{"formula": "Fe3P", "sg": "I-4", "xc": "DFT-r2SCAN", "phosphorus site moment [μ_B]": -0.08}
{"formula": "BaCaIr₂Si₂", "sg": "P4mm, #99", "xc": "r2SCAN+rVV10", "barium site moment [μ_B]": 0.03}
{"formula": "tetragonal Heusler Rh₂FeSb", "xc": "DFT-r2SCAN", "rhodium site moment [μ_B]": 0.25, "iron site moment [μ_B]": 3.21}
{"formula": "CrTiS4", "sg": "C2/m", "xc": "r2SCAN+rVV10", "chromium site moment [μ_B]": 2.40, "titanium site moment [μ_B]": 0.07}
{"formula": "BiMnCl₆", "sg": "C2, #5", "xc": "r2SCAN+U+rVV10", "manganese site moment [μ_B]": 3.76}
{"formula": "VO₂ (vanadium dioxide)", "sg": "Pbca, #61", "xc": "DFT-r2SCAN", "vanadium site moment [μ_B]": 0.81}
{"formula": "CsMoH₂Br₈", "sg": "P1̄, #2", "xc": "r2SCAN+U+rVV10", "molybdenum site moment [μ_B]": 1.06}
{"formula": "Sr₆Cr₂RuO₁₂", "sg": "C2/m, #12", "xc": "DFT-r2SCAN", "chromium site moment [μ_B]": 1.86, "ruthenium site moment [μ_B]": -1.35}
{"formula": "SrFeTeO6", "sg": "C2", "xc": "r2SCAN+U", "iron site moment [μ_B]": 3.40}
{"formula": "CoPt₃", "sg": "Pm3̄m, #221", "experimental value": "ordered moment = 1.64 μB (L1_2 ordered, for Co, bulk, chemically ordered, polarized neutron scattering), ordered moment = 0.26 μB (for Pt, polarized neutron diffraction)", "xc": "DFT-r2SCAN", "cobalt site moment [μ_B]": 2.30, "platinum site moment [μ_B]": 0.31}
{"formula": "MnCrSe₄", "sg": "C2/m, #12", "xc": "r2SCAN+rVV10", "manganese site moment [μ_B]": 3.26, "chromium site moment [μ_B]": 2.73}
{"formula": "magnetite (Fe3O4)", "sg": "Fd-3m", "xc": "DFT-r2SCAN", "oxygen site moment [μ_B]": 0.07}